First-principles data

MnS2 (Pnma) was studied in DFT-PBEsol (remark: not the ground state), where its density equals 4.145 g/cm³, its mean distance to the nearest neighbour equals 2.260 Å, its lattice constant a equals 10.05 Å, its lattice constant b equals 3.299 Å, its lattice constant c equals 5.751 Å and its mean distance from S to its 3 nearest neighbours equals 2.288 Å. Measurements on MnS2 (hauerite, Pa-3) find a density of 3.481 g/cm³ (301 K, X-ray cell volume). Within DFT (LDA), a (110) slab of chalcopyrite As2MgSn (I-42d, #122) (6.5-Å-thick slab) is found to have an electron affinity of 4.74 eV. Within DFT (LDA), Ba2Sr2BiSb (Imm2) is found to have a formation energy of -0.85 eV/atom. Within DFT-PBEsol, Mn substituting for Co in TaNbCo4 (F-43m) (1 in 16) is found to have a substitution energy of -0.06 eV. A neutral vacancy on the oxygen sublattice (VO) (site 4 of 5) in LaP3O9 (lanthanum metaphosphate) (C2221, #20) (26-atom simulation cell) was studied in DFT-HSE06, where its theoretical widest gap near the Fermi level equals 5.982 eV and its theoretical gap between filled and empty levels equals 5.982 eV. Within PBE+D3(BJ), a neutral vacancy on the silicon sublattice (VSi) (site 2 of 2) in C3Ge3Si2 (P3m1, #156) (32-atom host supercell, chemical potentials taken from the elemental phases) (remark: doubtful: it includes the strain energy of another functional's geometry) is found to have a formation energy of 0.41 eV. A neutral vacancy on the nitrogen sublattice (VN) (site 4 of 6) in HfN2OZr (Cm, #8) (30-atom host supercell, chemical potentials taken from the elemental phases) was studied in SevenNet-0 (machine-learned potential), where its formation energy equals 3.73 eV. Within PBE+D3(BJ), Ge3N4O2Si (P1, #1) (remark: doubtful) is found to have a hole mass (harmonic mean over directions) of 2.515 m_e. Within PBE+D3(BJ), a 2D form of MoSeTe (Cm, #8) (2-layer-thick film) (remark: doubtful) is found to have an electron affinity of 3.81 eV. A (001) slab of rock-salt lead selenide (Fm-3m, #225) (18.3-Å-thick slab) was studied in DFT-PBEsol, where its ionization potential equals 4.44 eV. FePdSi4 (R-3m, #166) was studied in DFT-PBEsol, where its volume equals 14.2 Å³/atom. K2PtCl6-type Cl6Rb2W was studied in r2SCAN+rVV10, where its theoretical band gap equals 0.00 eV. A (100) slab of CdHgS2 (Pmn21, #31) (4.2-Å-thick slab) was studied in DFT-PBE, where its electron affinity equals 4.09 eV. The (11-20) surface of Fe3Ge2 (P-6m2) (5.9 Å film) was studied in DFT-r2SCAN (remark: doubtful), where its work function equals 4.64 eV. I substituting for Te (next to 6 Ge) in Sc2Ge2Te5 (P-3m1) (1 in 20) was studied in rev-vdW-DF2, where its substitution energy equals 0.60 eV. Within MACE-MPA-0 (machine-learned potential), GaP (gallium phosphide) is found to have a longitudinal speed of sound in a polycrystal of 5.810 km/s, a transverse speed of sound in a polycrystal of 3.209 km/s and an elastic Debye temperature of 386.5 K. In experiments on GaP (F-43m), the longitudinal speed of sound is 6.32 km/s (298 K), the transverse speed of sound is 3.75 km/s and the Debye temperature is 446 K (300 K). A (001) slab of YNbO4 (yttrium niobate) (P2/c, #13) (10.5-Å-thick slab) was studied in AM05, where its electron affinity equals 3.55 eV. A neutral vacancy on the silicon sublattice (VSi) (site 4 of 5) in Ge3Si5 (P3m1, #156) (Si-rich case, periodic cell with 32 atoms) was studied in MACE-MPA-0 (machine-learned potential), where its formation energy equals 2.72 eV. Within DFT-r2SCAN, a (001) slab of pyrite-type iridium oxide (4.9-Å-thick slab) is found to have a work function of 5.52 eV. In2O8PV (Amm2, #38) was studied in DFT (LDA), where its electron effective mass equals 0.53 m_e. Ti4CN3 (C2/m) was studied in DFT-r2SCAN, where its density of states within about 0.2 eV of the Fermi level equals 0.353 states/eV per atom. Within DFT-PBE, a (100) slab of GeO4Si (Cmmm, #65) (6.1-Å-thick slab) is found to have a theoretical smallest direct gap of 2.955 eV. Within rev-vdW-DF2, a sheet of HfSTe (P3m1) (3 layers) is found to have a density of states within about 0.2 eV of the Fermi level of 0.132 states/eV per atom. Within PBE0@PBE, GaAlO3 (R-3) is found to have a theoretical band gap of 6.62 eV. In the lab, GaAlO3 (alloy, R-3c) shows a band gap of 6.45 eV (film, XPS energy-loss onset).